{"compound": "trigonal Hf1 S1 Se1", "space_group": "P3m1", "method": "HSE06@PBE", "theoretical minimum direct energy gap [eV]": 2.541}
{"compound": "monoclinic Hf1 S2 Se2 Sn1", "space_group": "P2/m", "system": "(100) plane strained biaxially by -1.5%", "method": "PET-OMat-S+D3(BJ) (machine-learned potential)", "energy difference ΔE with respect to the unstrained lattice [meV atom⁻¹]": 4.971, "mean biaxial stress (tension positive) [GPa]": -2.267}
{"compound": "tantalum(IV) sulfide", "system": "atomically thin sheet", "method": "PBE", "mean density of states in a window of roughly ±0.2 eV centred on EF [states/eV per atom]": 0.487, "in-plane ⟨Y2D⟩ [N/m]": 96.62}
{"compound": "rhombohedral As1 Br1 Zn2", "space_group": "R3m", "method": "PBE+rVV10L", "average volume per atom [Å3/atom]": 25.9}
{"compound": "Ge5Si3", "space_group": "P3m1", "system": "-2.4% uniaxial strain along [0001]", "method": "PBEsol", "average volume per atom [Å3/atom]": 21.4}
{"compound": "rhombohedral ordered Mg0.25Cd0.5Zn0.25S", "space_group": "R3m", "method": "PBEsol", "theoretical minimum direct energy gap [eV]": 1.510}
{"compound": "cubic perovskite STO", "system": "-2.4% uniaxial deformation along [110]", "method": "PBE", "average volume per atom [Å3/atom]": 12.0, "experiment": "unstrained SrTiO3 (Pm-3m): volume = 11.91 Å³/atom (diffraction)"}
{"compound": "tetragonal ordered SrHf0.5Ti0.5O3", "space_group": "P4/m", "method": "PBE", "formation energy [eV atom⁻¹]": -3.26}
{"compound": "tetragonal ordered Sc0.5In0.5N", "space_group": "P4/mmm", "system": "sheared by +3.38% between the [100] and [001] axes", "method": "PBEsol", "min. optical phonon freq. at Γ (imag. as negative) [cm⁻¹]": 148.1}
{"compound": "hexagonal Cl1 K4 P1", "space_group": "P-6m2", "method": "PBE", "remark": "without LO-TO splitting", "top zone-centre optical mode [cm⁻¹]": 187}
{"compound": "SnGeO4", "space_group": "Cmmm", "system": "+2.25% shear strain between [010] and [001]", "method": "SevenNet-0 (machine-learned potential)", "energy difference ΔE with respect to the unstrained lattice [meV atom⁻¹]": 1.182, "tangential stress [GPa]": 1.510}
{"compound": "monoclinic Al1 Hf3 Si3 V1", "space_group": "Pm", "method": "PBEsol", "average volume per atom [Å3/atom]": 16.2}
{"compound": "rhombohedral Ga3 K2 Mg3", "space_group": "R3m", "system": "sheared by +3.38% between the [11-20] and [1-100] axes", "method": "r2SCAN", "mean density of states in a window of roughly ±0.2 eV centred on EF [states/eV per atom]": 0.279}
{"compound": "monoclinic ordered Ga0.5Al1.5BAs3", "space_group": "Cm", "system": "(001) plane strained biaxially by -1.5%", "method": "PBE", "cell length a [Å]": 14.15, "lattice constant b [Å]": 3.737, "c-axis lattice parameter [Å]": 9.246, "calculated density [g cm⁻³]": 4.371, "average nearest-neighbor distance ⟨dNN⟩ [Å]": 2.249, "min. Al–1NN distance [Å]": 2.398}
{"compound": "rhombohedral ordered Na0.6Li0.4F", "space_group": "R-3m", "system": "+3% uniaxial deformation along [0001]", "method": "PBEsol", "remark": "doubtful", "harmonic average of the effective mass of holes over crystal directions [m0]": 2.671}
{"compound": "orthorhombic O10 Ta3 V1", "space_group": "Amm2", "system": "sheared by +1.5% between the [001] and [100] axes", "method": "r2SCAN", "theoretical minimum direct energy gap [eV]": 2.393}